[GGA-PBEsol] InSe (Pnnm), lead substitutional on indium (PbIn), 1 of 16 replaced: unit cell dimension a = 4.334 angstrom, cell parameter along the b axis = 11.25 angstrom, lattice constant c = 4.147 angstrom, average distance from the dopant site to its 4 nearest neighbors = 2.901 angstrom, relative change in mean atomic volume = -0.897 %
[GGA-PBE] Al2In3PAs4 (R3m): unit cell dimension a = 4.207 angstrom, lattice constant c = 51.78 angstrom, ρ = 4.576 g/cm³, average nearest-neighbour interatomic distance = 2.552 angstrom, shortest interatomic distance = 2.472 angstrom
[LDA] chalcopyrite SnZnP2 (I-42d): unit cell dimension a = 5.571 angstrom, lattice constant c = 11.15 angstrom; vs lab value: a = 5.65, c = 11.3 Å
[GGA-PBEsol] Pt2Pd2GeSi3 (Pm), under -1.6% of biaxial strain in the (001) plane (on the ordered crystal's own axes): unit cell dimension a = 5.511 angstrom, cell parameter along the b axis = 3.520 angstrom, lattice constant c = 6.122 angstrom
[r²SCAN] Al2ScGaO6 (Imm2): unit cell dimension a = 5.174 angstrom, cell parameter along the b axis = 7.415 angstrom, lattice constant c = 4.861 angstrom
[LDA] AlSc2N3 (C2/m): unit cell dimension a = 10.12 angstrom, cell parameter along the b axis = 3.055 angstrom, lattice constant c = 8.612 angstrom
[GGA-PBE] ordered Ge1.5Si1.5N4 (R3), sulfur substitutional on nitrogen (SN) (next to 3 Si), 1 of 16 replaced: unit cell dimension a = 9.670 angstrom, lattice constant c = 5.840 angstrom, average distance from the dopant site to its 3 nearest neighbors = 2.213 angstrom, relative change in mean atomic volume = 5.742 %
[GGA-PBEsol] C14 Laves phase Fe2Ti, manganese substitutional on titanium (MnTi), 25% Mn doping: unit cell dimension a = 4.662 angstrom, lattice constant c = 7.610 angstrom, average distance from the dopant site to its 16 nearest neighbors = 2.748 angstrom, relative change in mean atomic volume = -0.258 %
[r²SCAN] Mo (Im-3m), substitutional tungsten impurity (WMo), 6.25% W doping: unit cell dimension a = 3.151 angstrom, average distance from the dopant site to its 8 nearest neighbors = 2.731 angstrom, relative change in mean atomic volume = -0.028 %
[PBE+D3(BJ)] BiF5 (I4/m) (remark: doubtful): unit cell dimension a = 6.657 angstrom; vs lab value: a = 6.581, c = 4.229 Å (diffraction)
[GGA-PBEsol] Ag3Pb3AuSb (Pmm2), Zn substituting for Sb, 1 in 4: unit cell dimension a = 4.376 angstrom, cell parameter along the b axis = 9.284 angstrom, lattice constant c = 4.469 angstrom, average distance from the dopant site to its 12 nearest neighbors = 3.312 angstrom, relative change in mean atomic volume = -3.873 %
[r²SCAN] double perovskite WCa3O6, chlorine substitutional on oxygen (ClO) (site 3 of 3), 8.33% Cl doping: unit cell dimension a = 5.778 angstrom, cell parameter along the b axis = 5.927 angstrom, lattice constant c = 9.842 angstrom, average nearest-neighbor distance at the doped site = 2.575 angstrom, relative change in mean atomic volume = 6.440 %